formula  symmetry  system  functional  remark  result  experiment
gamma'-MoC  P6<sub>3</sub>/mmc, hexagonal  -  MS2  -  cell length a 2.992 Å; c-axis lattice parameter 10.678 Å  a = 2.932, c = 10.97 Å (γ′, hexagonal, x-ray diffraction)
double perovskite Ba<sub>2</sub>ZnWO<sub>6</sub>  -  -  PBE+U  of the electrons alone, at long wavelengths  refractive index n 2.19; optical birefringence 0.000  -
zircon-type EuVO<sub>4</sub>  -  -  rVV10  -  ΔH<sub>f</sub> -2.9 eV per atom  -
orthorhombic PtSi  Pnma, orthorhombic  -  revPBE+D3  -  ΔH<sub>f</sub> -0.7 eV per atom  formation enthalpy = -120 kJ/mol, or -0.62 eV/atom (298.15 K)
otavite (CdCO3)  R-3c  -  DFT-PBE  -  atomic volume 12 A^3/atom  volume = 11.39 Å³/atom (diffraction)
α-Sr3(PO4)2  R-3m  -  revTPSS  -  B<sub>0</sub> 91 GPa  bulk modulus = 89.5 GPa (powder, room-temperature synchrotron XRD in multianvil press to 20 GPa)
CoSb<sub>3</sub> skutterudite  -  -  PBE+U  -  calculated smallest valence-to-conduction band separation at the same k-point 0.13 eV  band gap = 0.2 eV (skutterudite, approximate)
malayaite (CaSnSiO<sub>5</sub>)  -  -  DFT-PBE  -  ΔH<sub>f</sub> -2.5 eV per atom  -
SbF<sub>3</sub>  Ama2, orthorhombic  -  r²SCAN+D4  -  atomic volume 16 A^3/atom  volume = 16.76 Å³/atom (diffraction)
fcc Cu  -  -  revPBE  -  atomic volume 12 A^3/atom  volume = 11.81 Å³/atom (diffraction)
Ba<sub>3</sub>InS<sub>4</sub>Cl  I4/mcm, tetragonal  lattice parameters and atomic positions from r2SCAN+rVV10  an optimally tuned hybrid with spin-orbit coupling  -  calculated smallest valence-to-conduction band separation at the same k-point 4.71 eV  -
Ba<sub>4</sub>Ag<sub>3</sub>Ge<sub>20</sub>  Pm-3n, cubic  -  revPBE  -  cell length a 11.093 Å  a = 10.847 Å (clathrate type I, 298 K)
MgCu2-type LuAl<sub>2</sub>  -  -  DFT-HSE06  -  atomic volume 19 A^3/atom  -
P2Se5  P21/c  -  vdW-DF-cx  -  atomic volume 25 A^3/atom  volume = 26.97 Å³/atom (295 K, diffraction)
corundum-type Ti<sub>2</sub>O<sub>3</sub>  R-3c, rhombohedral  -  BEEF-vdW  -  compressional wave velocity v<sub>p</sub> 8.45 km/s; shear-wave speed 4.40 km/s; Θ<sub>D</sub> 666 K  longitudinal speed of sound = 8.523 km/s (α-Al2O3 type, 300 K, Hill average of single-crystal constants, ultrasonic pulse), transverse speed of sound = 4.543 km/s (α-Al2O3 type, 296 K, Hill average of single-crystal constants, ultrasonic pulse), Debye temperature = 689.6 K (α-Al2O3 type (trigonal), single crystal, 300 K, from elastic constants, from Hill average moduli, ultrasonic pulse)
α-MoO<sub>3</sub>  Pnma, orthorhombic  -  BLYP  it relaxed far from the starting structure; the highest polar mode's  frequency of the q = 0 transverse optical mode 1003 cm⁻¹  -